First-principles data

Calculations on the Mn-Mo-Pt-Ni compound Mn₂Mo₃Pt₂Ni₃ (P4/mmm) with GGA-PBEsol yield a cell volume per atom of 13 A^3/atom. With OFR2, we obtain for nickel ((110)-plane biaxial strain: +0.5%) a cell volume per atom of 10 A^3/atom. As measured, unstrained Ni (Fm-3m) has a volume of 10.94 Å³/atom (293 K, diffraction). With MS0, we obtain for ScVSb (I4/mmm) a cell volume per atom of 19 A^3/atom. Calculations on Al₂As₃In₂P (Cmmm) (P = 4 GPa) with PET-OMat-S (machine-learned potential) yield a cell volume per atom of 20 A^3/atom. With rVV10, we obtain for C₁₀H₁₈Br₂N₄S₂Sn (P-1) (remark: doubtful: the cell isn't fully relaxed) a cell volume per atom of 11 A^3/atom. In experiments on it, the volume is 11.75 Å³/atom (293 K, diffraction). Calculations on the Fe-Pt compound Fe₂Pt (P-3m1) (P = 10 GPa) with PET-OMat-S (machine-learned potential) yield a cell volume per atom of 12 A^3/atom. With PET-OMAD-S (machine-learned potential), we obtain for YSc₂In₂N₅ (yttrium scandium indium nitride) (R3m) a cell volume per atom of 12 A^3/atom. With PET-OMAD-S (machine-learned potential), we obtain for Zr₂B₃ (zirconium boride) (Cmcm) (uniaxial strain ε = -1% along [001]) a cell volume per atom of 11 A^3/atom. Calculations on Fe3Pt2Ni3 (R3m) with GGA-PBEsol yield a cell volume per atom of 12 A^3/atom. With r²SCAN+D3(BJ)-ATM, we obtain for C₃H₉ISn (P2₁/m) a cell volume per atom of 14 A^3/atom. With PET-OMat-S (machine-learned potential), we obtain for Zr₄TaN₄ (zirconium tantalum nitride) (I4/m) ((001)-plane biaxial strain: +2%) a cell volume per atom of 13 A^3/atom. With PET-OMat-S (machine-learned potential), we obtain for lanthanum antimonide (P6₃/mmc) a cell volume per atom of 36 A^3/atom. As measured, LaSb (Fm-3m) has a volume of 34.17 Å³/atom (diffraction).